## CaAg2In [I4/mmm, #139]
GAM results
average DOS within approximately ±0.4 eV of the Fermi level: 0.438 states/eV per atom

## cobalt digermanide (CoGe2) [Cmce, #64]
GGA-PBEsol results
average DOS within approximately ±0.4 eV of the Fermi level: 0.443 states/eV per atom

## CrSi2-type tantalum digermanide
r²SCAN results
average DOS within approximately ±0.4 eV of the Fermi level: 0.299 states/eV per atom

## PbTiSe3 [P-1]
GGA-PBEsol results
average DOS within approximately ±0.4 eV of the Fermi level: 0.313 states/eV per atom
arithmetic mean of the Voigt and Reuss shear moduli: 14.11 GPa
isotropic Young's modulus in the Voigt–Reuss–Hill (VRH) scheme: 37.46 GPa
highest phonon frequency at q = 0 for the cell used in the calculation: 333.6 cm-1
isotropic Poisson ratio (VRH): 0.328
isotropic aggregate V_P: 2.849 km/s

## Hf2ZrTi3N6 [C2/m, #12]
DFT-LDA results
average DOS within approximately ±0.4 eV of the Fermi level: 0.373 states/eV per atom

## Ir2CuMg [Cmm2, #35]
vdW-DF-cx results
average DOS within approximately ±0.4 eV of the Fermi level: 0.748 states/eV per atom

## SrCu2O3 [Pmmn], -1% uniaxial strain along [001]
HSE results
average DOS within approximately ±0.4 eV of the Fermi level: 0.232 states/eV per atom
energy relative to the unstrained structure: 0.460 meV atom⁻¹
uniaxial stress (tension positive): -1.055 GPa

## V2B [I4/mcm, #140]
DFT-LDA results
average DOS within approximately ±0.4 eV of the Fermi level: 0.583 states/eV per atom

## MnSnNi10 [C2/m, #12]
HSEsol results
average DOS within approximately ±0.4 eV of the Fermi level: 0.284 states/eV per atom
spin polarisation in the vicinity of the Fermi level: -19.09 %
largest single-site spin moment (m_max): 4.011 μB

## β1-PdZn
HSE results
average DOS within approximately ±0.4 eV of the Fermi level: 0.257 states/eV per atom

## Co2Ni2Ga3Hg [Fmmm]
GGA-PBEsol results
average DOS within approximately ±0.4 eV of the Fermi level: 0.618 states/eV per atom
spin polarisation in the vicinity of the Fermi level: -9.73 %
arithmetic mean of the Voigt and Reuss shear moduli: 46.46 GPa
isotropic Young's modulus in the Voigt–Reuss–Hill (VRH) scheme: 127.9 GPa
highest phonon frequency at q = 0 for the cell used in the calculation: 282.0 cm-1
largest single-site spin moment (m_max): 0.672 μB

## Ca4LaYSe6 [C2/m, #12]
HSE results
average DOS within approximately ±0.4 eV of the Fermi level: 0.213 states/eV per atom
formation energy referenced to the P-3m1 phases of Ca2LaSe3 and Ca2YSe3: 4.002 meV atom⁻¹

## Ta2WZrSe8 [P3m1, #156]
r2SCAN+rVV10 results
average DOS within approximately ±0.4 eV of the Fermi level: 0.423 states/eV per atom

## Zr2NiGa3 [R-3m, #166]
WC results
average DOS within approximately ±0.4 eV of the Fermi level: 0.816 states/eV per atom

## TaAu4 [I4/m, #87]
HSE results
average DOS within approximately ±0.4 eV of the Fermi level: 0.490 states/eV per atom

## Zr6Ni2ON [C2/m, #12]
AM05 results
average DOS within approximately ±0.4 eV of the Fermi level: 0.641 states/eV per atom

## HfTa3Ti6Ir2 [R3m, #160]
r2SCAN+rVV10 results
average DOS within approximately ±0.4 eV of the Fermi level: 0.847 states/eV per atom

## ordered W0.5Mo0.5Si1.25Ge0.75 [I4mm, #107]
LDA (VWN) results
average DOS within approximately ±0.4 eV of the Fermi level: 0.175 states/eV per atom

## LuScIn4S8 [C2/m, #12], -1% (010) biaxial strain
GGA-PBEsol results
average DOS within approximately ±0.4 eV of the Fermi level: 0.381 states/eV per atom
energy relative to the unstrained structure: 1.055 meV atom⁻¹
average in-plane stress (tensile positive): -0.711 GPa

## CaLuRh2 [Cmmm, #65]
WC results
average DOS within approximately ±0.4 eV of the Fermi level: 0.380 states/eV per atom

## AlB2-type manganese diboride [P6/mmm, #191], +1.5% [1-100] uniaxial strain
GGA-PBEsol results
average DOS within approximately ±0.4 eV of the Fermi level: 0.268 states/eV per atom
highest phonon frequency at q = 0 for the cell used in the calculation: 892.0 cm-1
largest single-site spin moment (m_max): 2.142 μB
energy relative to the unstrained structure: 2.715 meV atom⁻¹
uniaxial stress (tension positive): 7.866 GPa
measured: unstrained MnB2 (P6/mmm): ordered moment = 2.6 μB (powder, for Mn, neutron diffraction)

## NbPt3 [Pm-3m]
r2SCAN+D3(BJ)-ATM results
average DOS within approximately ±0.4 eV of the Fermi level: 1.096 states/eV per atom

## hcp zirconium
WC results
average DOS within approximately ±0.4 eV of the Fermi level: 1.190 states/eV per atom

## Ca3Pd6SnPb2 [Immm, #71]
GGA-PBEsol results
average DOS within approximately ±0.4 eV of the Fermi level: 0.472 states/eV per atom
highest phonon frequency at q = 0 for the cell used in the calculation: 224.4 cm-1
formation energy referenced to the R-3m phases of CaPd2Sn and CaPd2Pb: -6.420 meV atom⁻¹

## Ta3Co4Rh [Cmmm, #65]
HSE results
average DOS within approximately ±0.4 eV of the Fermi level: 0.446 states/eV per atom
highest phonon frequency at q = 0 for the cell used in the calculation: 272.5 cm-1

## plumbic oxide (PbO2) [Pnma, #62]
DFT-LDA results
average DOS within approximately ±0.4 eV of the Fermi level: 0.562 states/eV per atom

## Mn2GaSi [Cmmm, #65]
GGA-PBEsol results
average DOS within approximately ±0.4 eV of the Fermi level: 0.672 states/eV per atom
spin polarisation in the vicinity of the Fermi level: -47.18 %
largest single-site spin moment (m_max): 1.966 μB

## Pd9AlIn2 [Immm, #71], +0.8% (001) biaxial strain
HSE results
average DOS within approximately ±0.4 eV of the Fermi level: 0.282 states/eV per atom
energy relative to the unstrained structure: 1.108 meV atom⁻¹
average in-plane stress (tensile positive): 1.307 GPa

## TaNbV10 [C2/m]
r²SCAN results
average DOS within approximately ±0.4 eV of the Fermi level: 1.524 states/eV per atom
highest phonon frequency at q = 0 for the cell used in the calculation: 264.6 cm-1
formation energy referenced to the P-3m1 phases of NbV5 and TaV5: -0.742 meV atom⁻¹

## A15 Mo3Ir
vdW-DF-C09 results
average DOS within approximately ±0.4 eV of the Fermi level: 1.117 states/eV per atom

## ordered Ba0.5Ca1.5La [P4/mmm, #123]
GGA-PBEsol results
average DOS within approximately ±0.4 eV of the Fermi level: 1.478 states/eV per atom
highest phonon frequency at q = 0 for the cell used in the calculation: 156.1 cm-1

## Ta3TiV2C6 [P4mm, #99]
GGA-PBEsol results
average DOS within approximately ±0.4 eV of the Fermi level: 0.435 states/eV per atom
arithmetic mean of the Voigt and Reuss shear moduli: 226.2 GPa
isotropic Young's modulus in the Voigt–Reuss–Hill (VRH) scheme: 549.1 GPa
C11: 613.8 GPa
C12: 228.0 GPa
C13: 116.4 GPa